Computed values

Task: estimate the DFT-LDA result for perovskite-type SrHfO<sub>3</sub> ((001) film at +3% biaxial strain, space group Pnma, pseudocubic axes a ≤ b) (remark: not checked against measurements).
Answer: a-axis lattice constant 4.158 Å, b-axis length 4.158 Å, cell parameter along the c axis 3.965 Å, cell volume divided by the number of formula units 68.55 Å^3 and avg. ∠M–X–M (X = anion linking MX₆ octahedra) 156.9 deg

Q: What does r2SCAN meta-GGA give for polar orthorhombic ZrO<sub>2</sub> with Si substituting for 6.25% of the cations ((111) film at -1% biaxial strain, one quasi-random Zr30Si2O64 cell) (remark: not checked against measurements)?
A: The a-axis lattice constant is 5.299 Å, the b-axis lattice constant is 5.044 Å and the unit-cell edge c is 5.061 Å.

Task: estimate the r2SCAN+rVV10 result for an anatase cell of 16 TiO<sub>2</sub> units with aluminum replacing 1 of the titanium atoms and 1 H in the interstices (lowest arrangement found, stress-free, space group P1, the ideal anatase cell's axes a ≤ b) (remark: not checked against measurements).
Answer: a-axis lattice constant 3.769 Å, b-axis length 3.775 Å, cell parameter along the c axis 9.498 Å, cell volume divided by the number of formula units 33.79 Å^3 and max. cell-angle deviation from 90° 0.1 deg

Q: What does DFT (PBEsol) give for tetragonal YC2 (I4/mmm)?
A: The cell parameter a is 3.6241 Å and the unit-cell edge length c is 6.1499 Å.
In the lab, it shows a = 3.664, c = 6.169 Å (diffraction).

Task: estimate the DFT-LDA result for Pca21-phase Hf<sub>0.5</sub>Zr<sub>0.5</sub>O<sub>2</sub> doped with 6.25% Y and 3.12% Ce (cation-site basis) and containing 1.56% compensating O vacancies (O-site basis) (stress-free, one quasi-random Zr15Hf14Y2CeO63 cell).
Answer: a-axis lattice constant 5.211 Å, b-axis lattice constant 5.026 Å and unit-cell edge c 5.054 Å

Task: estimate the r2SCAN+rVV10 result for layered hexagonal Al<sub>0.67</sub>Sc<sub>0.33</sub>N (layers constrained to be planar) co-doped with 2.08% Ti on the cation sublattice and 2.08% C on the anion sublattice (stress-free, one quasi-random Al31Sc16TiCN47 cell) (remark: not checked against measurements).
Answer: a-axis lattice constant 3.435 Å and unit-cell edge c 4.288 Å

Task: estimate the DFT-LDA result for wurtzite ZnO ((0001) film at -2% biaxial strain) (remark: not checked against measurements).
Answer: a-axis lattice constant 3.124 Å and unit-cell edge c 5.258 Å

Task: estimate the r2SCAN meta-GGA result for Hf<sub>2</sub>Ga<sub>3</sub> (Fdd2, no. 43) (axes c < a < b).
Answer: cell parameter a 9.364 Å, cell length b 13.628 Å and unit-cell edge length c 5.446 Å
Experimentally, it has a = 9.402, b = 13.63, c = 5.472 Å (diffraction, on the paper's own axes).

Task: estimate the r2SCAN+rVV10 result for rock-salt Al<sub>0.67</sub>Sc<sub>0.33</sub>N with 18.8% of the cations replaced by Mg and 6.25% of the N atoms removed for charge neutrality (stress-free, one quasi-random Al23Sc16Mg9N45 cell) (remark: not checked against measurements).
Answer: a-axis lattice constant 4.291 Å

Task: estimate the r2SCAN+rVV10 result for neodymium-doped AlN, hexagonal BN-like polymorph with planarity enforced, 25% cation-site doping (stress-free, one quasi-random Al36Nd12N48 cell) (remark: not checked against measurements).
Answer: a-axis lattice constant 3.502 Å and unit-cell edge c 4.562 Å

Task: estimate the DFT (PBEsol) result for Ca/Zr co-substituted wurtzite GaN with cation-site fractions of 8.33% Ca and 8.33% Zr ((0001) film at 0% biaxial strain, one quasi-random Ga40Ca4Zr4N48 cell) (remark: not checked against measurements).
Answer: a-axis lattice constant 3.269 Å and unit-cell edge c 5.232 Å

Task: estimate the DFT-LDA result for La-doped rocksalt Al<sub>0.83</sub>Sc<sub>0.17</sub>N with 4.17% of the cation sites substituted (stress-free, one quasi-random Al38Sc8La2N48 cell) (remark: not checked against measurements).
Answer: a-axis lattice constant 4.176 Å